Calculated properties

When RhCu [Pm-3m] is calculated with HSE12, the volume is 13 Å³/atom.

When Mn2AuGe [P4/mmm] is calculated with PET-OMat-S (machine-learned potential), the volume is 15 Å³/atom.

We ran DFT (LDA) on In2GaAs3 [P3m1] and found that its volume is 26 Å³/atom.

We ran PET-OMAD-S (machine-learned potential) on Rb2Na2SeTe [P4mm] and found that its volume is 33 Å³/atom.

We ran PET-OMAD-S (machine-learned potential) on ScAgSe2 [P-3m1] and found that its volume is 21 Å³/atom.

When In2Si2O7 [C2/m] is calculated with SevenNet-l3i5 (machine-learned potential), the volume is 12 Å³/atom. Measurements on it find a volume of 11.89 Å³/atom (300 K, diffraction).

When Sc3CoAu2 [P4/mmm] is calculated with BLYP, the volume is 19 Å³/atom.

When HfZr2PtS8 [C2/m] is calculated with DFT (r2SCAN), the volume is 22 Å³/atom.

We ran hybrid DFT (HSE06) on NiCu4 [I4/m] ((001) in-plane biaxial strain of +1.2%) and found that its volume is 12 Å³/atom.

When L12 TiPd3 [Pm-3m] is calculated with AM05, the volume is 14 Å³/atom. When TiPd3 (Pm-3m) is measured, the volume is 13.94 Å³/atom (diffraction).

When Sr2BeSb2 [Cmc21] is calculated with HSE12s, the volume is 32 Å³/atom.

We ran rVV10 on Sr2SnI6 [C2/m] ((001) in-plane biaxial strain of -1.5%) and found that its volume is 43 Å³/atom.

We ran DFT-PBEsol on NaCu2PSe3S [Cm] and found that its volume is 21 Å³/atom.

We ran BLYP on Ba2CoAgC [P4/mmm] (at 6 GPa) and found that its volume is 24 Å³/atom.

When KF2 [R-3m] is calculated with DFT (LDA), the volume is 19 Å³/atom.

We ran HSE12s+SOC on Ag3Al5 [P2/m] and found that its volume is 17 Å³/atom.

We ran DFT (r2SCAN) on MgCN2 [R-3m] (-2.4% uniaxial strain along [11-20]) and found that its volume is 11 Å³/atom.

We ran PET-OMAD-S+D3(BJ) (machine-learned potential) on kesterite-type Cu2ZnGeS4 ((100) in-plane biaxial strain of +1%) and found that its volume is 18 Å³/atom.

We ran PET-OMat-S (machine-learned potential) on chalcopyrite ZnSnN2 and found that its volume is 14 Å³/atom.

When InGa4P5 [R3m] (uniaxial strain ∥ [0001]: -1%) is calculated with MACE-MPA-0 (machine-learned potential), the volume is 22 Å³/atom.

When Ca2PdCu [Fm-3m] is calculated with PET-OMat-S (machine-learned potential), the volume is 22 Å³/atom.

When Ga5AlP4Sb2 [Pmm2] is calculated with MACE-MPA-0 (machine-learned potential), the volume is 23 Å³/atom.

We ran DFT (r2SCAN) on Ga3AlN2P2 [P3m1] (uniaxial strain ∥ [11-20]: +1.5%) and found that its volume is 16 Å³/atom.

We ran hybrid DFT (HSE06) on Cr3Si [Pm-3n] ((110) in-plane biaxial strain of -3.6%) and found that its volume is 11 Å³/atom. In experiments on unstrained Cr3Si (Pm-3n), the volume is 11.81 Å³/atom (diffraction).

When NiCoO2 [R-3m] is calculated with DFT (LDA), the volume is 9 Å³/atom.

We ran DFT-PBEsol on MgCO3 [P321] (uniaxial strain ∥ [0001]: -2%) and found that its volume is 9 Å³/atom. Measurements on unstrained MgCO3 (R-3c) find a volume of 9.29 Å³/atom (diffraction).

When K3NaMoWO8 [P3m1] (uniaxial strain ∥ [11-20]: +0.5%) is calculated with DFT-PBEsol, the volume is 17 Å³/atom.

We ran rigid-ion Morse (force field) on rock-salt BaO [Fm-3m] (-1.2% biaxial strain in the (001) plane) and found that its volume is 20 Å³/atom.

When Li2MgZnAs2 [P-4m2] is calculated with BLYP, the volume is 20 Å³/atom.

When Cu2Al [Fm-3m] is calculated with optB88-vdW, the volume is 15 Å³/atom.

When BaAu2SiSe2Te2 [C2] is calculated with r²SCAN+D3(BJ)-ATM, the volume is 30 Å³/atom.

We ran DFT (LDA) on In2AlP3 [P3m1] and found that its volume is 23 Å³/atom.